First-principles data

As measured, unstrained HfO2 (monoclinic, P21/c) has a smallest direct gap of 5.61 eV (powder, 300 K, diffuse reflectance). Within DFT-r2SCAN, HfO2 (hafnium dioxide) (C2/m, no. 12) (+0.8% biaxial strain in the (100) plane) is found to have a calculated lowest direct bandgap of 5.716 eV. In experiments on AlP (F-43m), the smallest direct gap is 3.62 eV (experimental value from Madelung's handbook). Within DFT (LDA), zinc-blende AlP (F-43m) is found to have a calculated lowest direct bandgap of 3.049 eV. Within PBE0, Pb2SnHfO6 (P4/mmm, no. 123) is found to have a calculated lowest direct bandgap of 4.320 eV. Experiment gives ZrO2 (monoclinic, P21/c) at ambient pressure a smallest direct gap of 5.3 eV (electron energy loss spectroscopy). c-zirconium oxide (at 5 GPa) was studied in HSE06@PBE, where its calculated lowest direct bandgap equals 5.686 eV. Pb8Se7Te (C2/m, no. 12) (-2% biaxial strain in the (100) plane) was studied in HSEsol, where its calculated lowest direct bandgap equals 0.399 eV. Experimentally, CsI (Pm-3m) has a band gap of 6.2 eV. Within HSE06@PBE, B2 caesium iodide is found to have a calculated lowest direct bandgap of 5.021 eV. Within HSE06@PBE, CsBiF6 (R-3) (+0.5% biaxial strain in the (0001) plane) is found to have a calculated lowest direct bandgap of 5.073 eV. Within GW (G0W0 from PBEsol), GaYN2 (P3m1, no. 156) is found to have a calculated lowest direct bandgap of 1.738 eV. Within DFT-PBE, ScAlP2 (P3m1, no. 156) is found to have a calculated lowest direct bandgap of 1.816 eV. BaCaZr2O6 (P4/mmm, no. 123) was studied in LAK, where its calculated lowest direct bandgap equals 4.265 eV. Measurements on MoO3 (orthorhombic alpha-MoO3, Pnma) find a smallest direct gap of 3.2 eV (nanostructure, diffuse reflectance spectroscopy). epsilon-molybdic oxide was studied in GW (G0W0 from PBE), where its calculated lowest direct bandgap equals 4.026 eV. Within HSE06@PBE, Al8AsP3Sb4 (R3m, no. 160) (+3% uniaxial strain along [11-20], other dimensions held) is found to have a calculated lowest direct bandgap of 0.822 eV. In experiments on AlN (P63mc), the band gap is 6.28 eV. Within DFT-HSE06, AlN (aluminium nitride) is found to have a calculated lowest direct bandgap of 5.562 eV. Si3As4 (P-43m) (on the lattice of Ge3As4) was studied in PBE0, where its calculated lowest direct bandgap equals 1.886 eV. Sr2BiTaO6 (Pmm2, no. 25) (at 2 GPa) was studied in DFT-HSE06, where its calculated lowest direct bandgap equals 3.169 eV. CsKTeCl6 (F-43m, no. 216) (+1.5% biaxial strain in the (111) plane) was studied in DFT-PBE, where its calculated lowest direct bandgap equals 2.796 eV. Within DFT-HSE06, GeSc2SeTe3 (Imm2, no. 44) (+4.5% biaxial strain in the (100) plane) is found to have a calculated lowest direct bandgap of 1.366 eV. As measured, SiC (3C, F-43m) has a smallest direct gap of 6.0 eV (298 K). Within DFT-PBE, 21R-carborundum is found to have a calculated lowest direct bandgap of 2.955 eV. perovskite sodium magnesium trifluoride (Pnma, no. 62) (+0.75% biaxial strain in the (001) plane) was studied in PBEsol0, where its calculated lowest direct bandgap equals 9.953 eV. Within HSE06@PBE, TlAlZr2O6 (Amm2, no. 38) is found to have a calculated lowest direct bandgap of 4.098 eV. SnSi4C5 (P3m1, no. 156) was studied in HSE06@PBE, where its calculated lowest direct bandgap equals 3.311 eV. Zn3InGaO6 (R3m, no. 160) was studied in DFT-PBE, where its calculated lowest direct bandgap equals 1.007 eV. Zn2SO (Cm) (+1.5% shear strain between [001] and [100]) was studied in DFT-PBEsol, where its calculated lowest direct bandgap equals 1.197 eV. In experiments on unstrained CaTiO3 (orthorhombic perovskite, Pnma), the smallest direct gap is 3.5 eV (Gamma-Gamma, approximate). cubic calcium titanium trioxide (Pm-3m, no. 221) (+2% biaxial strain in the (001) plane) was studied in DFT-PBEsol, where its calculated lowest direct bandgap equals 2.206 eV.